Simulation summary

HSE06 hybrid DFT gives tetragonal YBiV2O8 (space group I-4m2) a computed band gap of 3.95 eV. In experiments on Bi0.5Y0.5VO4 (alloy, I41/amd), the band gap is 2.7 eV (diffuse reflectance onset).
SevenNet-l3i5 (machine-learned potential) gives BaCdN2C2S2Cl2 (space group Pm) a bulk modulus of 10 GPa.
DFT (PBEsol) gives cubic CsPbBr3 (space group Pm-3m) (+3% shear strain between [110] and [001]) (remark: without LO-TO splitting) a highest zone-center phonon of 95 cm-1.
HSE06@PBE gives orthorhombic Be2ZnF6 (space group C222) a computed smallest direct gap of 8.438 eV.
DFT (PBE) predicts that CuCo7 (space group P4/mmm) (-1.5% biaxial strain in the (001) plane, other dimensions held) has a mean distance to the nearest neighbour of 2.449 Å, a shortest distance from Co to its first shell of neighbours of 2.444 Å and a longest distance from Co to its first shell of neighbours of 2.544 Å.
PET-OMAD-S (machine-learned potential) predicts that monoclinic In2SbBi (space group P21/m) (+2.4% biaxial strain in the (001) plane) has a volume of 28.8 Å³/atom.
DFT (PBE) gives orthorhombic ordered Hf0.5Ti0.5C (space group Pmmn) a volume of 11.4 Å³/atom.
DFT-LDA predicts that AlSi2TaO8 (space group I-4m2) (on the lattice of ScSi2TaO8) has a mean distance to the nearest neighbour of 1.706 Å and a mean distance from the Al site to its 8 nearest neighbours of 2.137 Å.
DFT (PBEsol) gives rhombohedral FeBi2SnO6 (space group R3) a density of states within about 0.2 eV of the Fermi level of 0.361 states/eV per atom, a spin polarisation near the Fermi level of -100 % and a largest spin moment on one atom of 3.554 μB.
PET-OMat-S (machine-learned potential) predicts that rhombohedral NbMoAl10 (space group R-3) (-3% uniaxial strain along [0001], other dimensions held) has an energy relative to the unstrained cell of 11.49 meV/atom and a uniaxial stress, positive in tension of -7.996 GPa.
DFT (PBEsol) gives rocksalt GdN (at 12 GPa) a density of states within about 0.2 eV of the Fermi level of 0.083 states/eV per atom, a spin polarisation near the Fermi level of 50.17 % and a largest spin moment on one atom of 6.806 μB. When GdN (Fm-3m) is measured, the ordered moment is 7 μB (film, 79.4 nm, for Gd, SQUID saturation magnetisation).
r2SCAN meta-GGA predicts that Fe5Co2 (space group Fmmm) (+1.6% biaxial strain in the (001) plane) has a magnetic moment of 2.42 μB/atom.